{"compound": "Cs2PbBr4", "space_group": "C2/m", "method": "HISS+SOC", "theoretical band gap [eV]": 3.5}
{"compound": "LaSb2", "space_group": "P4/nmm", "expt.": "LaSb2 (Cmce): band gap = 0 eV (a metal, no gap)", "method": "HSE06 hybrid DFT", "theoretical band gap [eV]": 0.0}
{"compound": "BaPtTeO6", "space_group": "P312", "method": "DFT-LDA", "hole mass (harmonic mean over directions) [m_e]": 3.655}
{"compound": "MgAgInSe3", "space_group": "Cm", "method": "TASK", "mean electron mass [m_e]": 0.21}
{"compound": "SrAl4O7", "space_group": "C2/c", "system": "H substituting for O (site 1 of 4), 1 in 28", "expt.": "SrAl4O7 (C2/c): optical gap = 5.11 eV (powder, doped with 15% Dy3+, combustion synthesis, UV absorption)", "method": "SCAN+rVV10", "theoretical widest gap near the Fermi level [eV]": 4.797, "theoretical gap between filled and empty levels [eV]": 0.000}
{"compound": "ScAu2Zn2Ga (11-20) surface", "space_group": "P-3m1", "system": "8.9 Å slab", "method": "SevenNet-l3i5 (machine-learned potential)", "surface energy [J/m2]": 0.7}
{"compound": "TiRh4Al5 (110) surface", "space_group": "P4/mmm", "system": "8.3 Å slab", "method": "HISS", "work function [eV]": 4.6}
{"compound": "CaAu6Ga2", "space_group": "P-31m", "system": "Ga_{i}[0] center, 27-atom simulation cell", "method": "r2SCAN meta-GGA", "density of states within about 0.4 eV of the Fermi level [states/eV per atom]": 0.312}
{"compound": "La8IrPt5", "space_group": "I-4", "system": "Hf_{La} center (next to 3 Pt), x_Hf = 12.5%", "method": "r2SCAN meta-GGA", "density of states within about 0.4 eV of the Fermi level [states/eV per atom]": 0.755}
{"compound": "Sc5As4Se", "space_group": "I4/m", "method": "HSE06 hybrid DFT", "density of states within about 0.4 eV of the Fermi level [states/eV per atom]": 0.183}
{"compound": "full-Heusler TiMn2Ge", "space_group": "Fm-3m", "method": "BEEF-vdW", "density of states within about 0.2 eV of the Fermi level [states/eV per atom]": 0.772, "mean Fermi velocity [10⁵ m/s]": 2.161, "spin polarisation near the Fermi level [%]": -92.26, "largest spin moment on one atom [μB]": 1.196}
{"compound": "Mg4ScSe5", "space_group": "I4/mmm", "system": "(100) surface, 7.7 Å film", "method": "SOGGA", "remark": "doubtful: it includes the strain energy of another functional's geometry", "surface energy [J/m2]": 0.9}
{"compound": "Mg5Zr3Ta", "space_group": "Imm2", "method": "r2SCAN meta-GGA", "density of states within about 0.4 eV of the Fermi level [states/eV per atom]": 0.653, "shear modulus (Hill average) [GPa]": 34.35, "Young's modulus (Hill average) [GPa]": 86.70, "energy of mixing from Mg5Zr4 and Mg5Ta4 in the I4/mmm structure [meV/atom]": 17.88, "Poisson's ratio (Hill average)": 0.262, "longitudinal speed of sound in a polycrystal [km/s]": 4.701}
{"compound": "Mg3TiRh4 (11-20) surface", "space_group": "R-3m", "system": "10.9 Å slab", "method": "HSE06 hybrid DFT", "work function [eV]": 4.1}
{"compound": "Ti5WGe2Si2", "space_group": "Cmmm", "system": "(100) surface, 3.5 Å film", "method": "rev-vdW-DF2", "remark": "doubtful: it includes the strain energy of another functional's geometry", "surface energy [J/m2]": 1.9}
{"compound": "SrAuP (11-20) surface", "space_group": "P-6m2", "system": "10.6 Å slab", "method": "PBEsol+D3", "work function [eV]": 3.5}
{"compound": "TlPbBr3 (110) surface", "space_group": "Cmcm", "system": "12.4 Å slab", "method": "DFT (PBEsol)", "surface energy [J/m2]": 0.2}
{"compound": "Nb2W2Mo (010) surface", "space_group": "Fmm2", "system": "4.5 Å slab", "method": "BEEF-vdW", "work function [eV]": 4.7}
{"compound": "La3Au2Si4 (110) surface", "space_group": "C2/m", "system": "7.9 Å slab", "method": "WC", "density of states within about 0.2 eV of the Fermi level [states/eV per atom]": 0.425}
{"compound": "Ta4WRu", "system": "(110) surface slab, thickness of about 9 Å, with substitution of the outermost Ru by Fe", "method": "HSE12s", "theoretical band gap [eV]": 0.0}
{"compound": "Sc2InN (001) surface", "space_group": "Cmcm", "system": "4.5 Å slab", "method": "HSE06 hybrid DFT", "work function [eV]": 3.1}
{"compound": "Cu6GaSn", "space_group": "P-6m2", "method": "r2SCAN-L", "density of states within about 0.4 eV of the Fermi level [states/eV per atom]": 0.291}
{"compound": "CdSnPAs", "space_group": "P1", "method": "HSE06 hybrid DFT", "theoretical widest gap near the Fermi level [eV]": 0.740, "theoretical gap between filled and empty levels [eV]": 0.740}
{"compound": "MnCo3", "space_group": "P-6m2", "expt.": "Co0.75Mn0.25 (alloy, Fm-3m): ordered moment = 0.6 μB (for Co, average moment)", "method": "DFT (PBEsol)", "remark": "doubtful", "density of states within about 0.4 eV of the Fermi level [states/eV per atom]": 1.314, "spin polarisation near the Fermi level [%]": -0.73, "largest spin moment on one atom [μB]": 1.478}
{"compound": "MgHfNiCu (110) surface", "space_group": "F-43m", "system": "4.4 Å slab", "method": "DFT (PBEsol)", "work function [eV]": 3.8}
{"compound": "VSbO5", "space_group": "C2/c", "system": "Vac_{V}[0] center, 28-atom cell, chemical potentials of the pure elements", "method": "HSE06 hybrid DFT", "remark": "doubtful: it includes the strain energy of another functional's geometry", "defect formation energy [eV]": 13.6}
{"compound": "ZrO2", "space_group": "P42/nmc", "system": "Pd_{Zr} center, sublattice concentration 1/16", "expt.": "undoped ZrO2 (tetragonal, P42/nmc): band gap = 5.8 eV", "method": "rVV10", "theoretical widest gap near the Fermi level [eV]": 1.967, "theoretical gap between filled and empty levels [eV]": 1.967}
{"compound": "SnZrNb2S8", "space_group": "P3m1", "system": "neutral S vacancy (site 3 of 8), 48-atom cell", "method": "rVV10", "density of states within about 0.4 eV of the Fermi level [states/eV per atom]": 0.481}
{"compound": "TiW7", "space_group": "Im-3m", "system": "V_{W}[0] center (next to 8 W), 32-atom host supercell, W-rich regime", "method": "HSE06 hybrid DFT", "remark": "doubtful: it includes the strain energy of another functional's geometry", "defect formation energy [eV]": 5.2}
{"compound": "Ta2CrB6", "space_group": "P6/mmm", "system": "Al_{B} center (site 1 of 2), sublattice concentration 1/24", "method": "r2SCAN meta-GGA", "substitution energy [eV]": 4.7}
{"compound": "MnP-type PtSi", "system": "Be_{Pt} center, sublattice concentration 1/16", "method": "r2SCAN meta-GGA", "lattice constant a [Å]": 5.543, "lattice constant b [Å]": 3.616, "lattice constant c [Å]": 5.961, "mean distance from the doped site to its 10 nearest neighbours [Å]": 2.617, "change in volume per atom [%]": -0.918}
{"compound": "Cd3Zn2SeTe4 (100) surface", "space_group": "I-4m2", "system": "8.8 Å slab", "method": "r2SCAN meta-GGA", "ionization energy [eV]": 5.5}